crystal & space group & method & result & experiment \\
\hline
SrAg2Si2 & I4/mmm & GGA-PBEsol & density of states N(E) averaged over approximately EF ± 0.2 eV 0.296 states/eV per atom & - \\
lanthanum sulfofluoride & P6_3/mmc, No. 194 & AM05 & average volume per atom 19.0 Å³ per atom & LaSF (P4/nmm): volume 19.09 Å³/atom (diffraction) \\
SnMgSe2 & Pmc21 & GGA-PBEsol & average volume per atom 29.8 Å³ per atom & - \\
CrTiSiC3 & P3m1, No. 156 & r²SCAN & density of states N(E) averaged over approximately EF ± 0.2 eV 0.199 states/eV per atom; spin polarization near EF 92.38 %; modulus of rigidity (Hill average) 44.43 GPa; Young's modulus (Voigt–Reuss–Hill average) 123.6 GPa; elastic tensor component C11 339.7 GPa; elastic tensor component C12 131.0 GPa & - \\